DFT results

## orthorhombic BaZrTe3 (Pnma, no. 62)
GGA-PBEsol results
modulus of rigidity (Hill average): 21.48 GPa
E_Hill: 54.27 GPa
polycrystalline Poisson's ratio ν (Hill average): 0.263
polycrystalline longitudinal elastic wave velocity vl: 3.246 km/s
isotropic aggregate VS: 1.840 km/s
Debye temperature from elastic constants: 191.9 K

## Pd2IrPtGe4 (Pm)
SCAN results
volume: 15.6 Å³ per atom

## rhombohedral ordered Cd0.5Zn0.5Te (R-3m, no. 166)
r²SCAN results
computed energy gap: 0.00 eV

## Zn2PF (P-6m2)
r²SCAN+D3(BJ) results
remark: doubtful
average DOS within approximately ±0.2 eV of the Fermi level: 0.044 states/eV per atom

## hexagonal ordered MnSe0.5Te0.5 (P-6m2, no. 187), -0.5% biaxial strain in the (11-20) plane
BLYP results
highest spin moment of any atom: 3.911 μ_B

## Au2Ni2Pd2InGe (P3m1), at 1.5 GPa
GGA-PBEsol results
unit cell dimension a: 2.888 Å
c-axis lattice parameter: 33.47 Å
ρ: 12.53 g/cm³
avg. NN distance rNN: 2.576 Å
shortest bond length from Pd to its first coordination sphere: 2.578 Å
longest Pd–neighbour distance in the first coordination sphere: 2.888 Å

## orthorhombic Mg4CaO5 (Immm, no. 71)
GGA-PBE results
hole effective mass mh* harmonically averaged over directions: 0.835 m_e

## B2 YAu (Pm-3m, no. 221), on the lattice of YZn
GGA-PBEsol results
avg. NN distance rNN: 3.048 Å
average of the 8 shortest interatomic distances from the Au site: 3.048 Å

## Ir4SiGe3 (Pm)
PET-OMat-S (machine-learned potential) results
remark: without LO-TO splitting
highest-frequency Γ mode without LO–TO splitting: 368 cm^-1

## orthorhombic Ru3Ir (Imm2, no. 44), -1.6% biaxial strain in the (100) plane
GGA-PBEsol results
longest Ru–neighbour distance in the first coordination sphere: 2.729 Å
εzz (z normal to the (100) plane): 1.112 %

## hexagonal Li2PbSi (P63/mmc, no. 194)
GGA-PBE results
remark: doubtful
average DOS within approximately ±0.2 eV of the Fermi level: 0.364 states/eV per atom

## CuInTe2 (P3m1)
PET-OMAD-S (machine-learned potential) results
volume: 29.6 Å³ per atom
experiment: CuInTe2 (I-42d): volume = 29.33 Å³/atom (diffraction)